At the GW (G₀W₀@PBE) level, lithium hydroxide [No. 129] shows a calculated smallest direct gap of 7.548 eV.

At the GGA-PBEsol level, Li₂VBiO₆ [No. 146] shows a calculated smallest direct gap of 1.195 eV.

At the r²SCAN level, Sr3AlAs3 [Cmce] (-4.5% uniaxial strain along [100]) shows a calculated smallest direct gap of 1.302 eV.

At the HSE06@PBE level, GaAsP₂S₆ [No. 4] shows a calculated smallest direct gap of 1.588 eV.

At the PBEsol+D3 level, ordered In₀.₂₅Al₀.₇₅P₀.₅As₀.₅ [No. 25] (-0.8% uniaxial strain along [100]) shows a calculated smallest direct gap of 1.224 eV.

At the PBE+D3(BJ) level, InAlN2 [P3m1] (+2% biaxial strain in the (0001) plane) shows a calculated smallest direct gap of 1.015 eV. Measurements on Al0.5In0.5N (alloy, wurtzite, P63mc) find an optical gap of 2.56 eV (film, sputtered on sapphire, degenerate n-type 10^20-10^21 cm-3, Burstein-Moss shifted).

According to GGA-PBE, Ba₂ScTaO₆ [No. 123] (+1.5% biaxial strain in the (110) plane) has a calculated smallest direct gap of 1.218 eV. In experiments on unstrained Ba2ScTaO6 (Fm-3m), the band gap is 4.66 eV (powder, diffuse reflectance).

At the GFN1-xTB (tight binding) level, an atomically thin sheet of MoSSe (+3% biaxial strain in its plane) shows a calculated smallest direct gap of 1.069 eV.

According to vdW-DF-cx, Zr₃Si₃N₈ [No. 174] has a calculated smallest direct gap of 2.065 eV.

According to PBE+D3(BJ), demicheleite-(Cl) (BiSCl) [Pnma] has a calculated smallest direct gap of 1.895 eV. Experimentally, it has a band gap of 1.9 eV (powder).

At the LDA level, Ca₂CdGeO₅ [No. 25] (+4.5% shear strain between [100] and [001]) shows a calculated smallest direct gap of 1.893 eV.

According to GGA-PBEsol, ZrTiO4 [I-4m2] (-3% biaxial strain in the (001) plane, other dimensions held) has a calculated smallest direct gap of 2.773 eV. When unstrained ZrTiO4 (alloy, Pbcn) is measured, the band gap is 3.65 eV (diffuse reflectance at room temperature).

According to HSE, YScAlN3 [P3m1] has a calculated smallest direct gap of 2.540 eV.

According to rev-vdW-DF2, GeBi₂Sb₂Te₇ [No. 156] has a calculated smallest direct gap of 0.251 eV.

According to LDA, GaAl₂N₃ [No. 156] (P3m1 order with 17% unlike pairs) has a calculated smallest direct gap of 3.119 eV. In experiments on GaAl2N3 (alloy, P63mc), the band gap is 4.87 eV (film, optical transmittance and reflectance).

According to LAK, Sc2PbSnO6 [R-3] has a calculated smallest direct gap of 3.918 eV.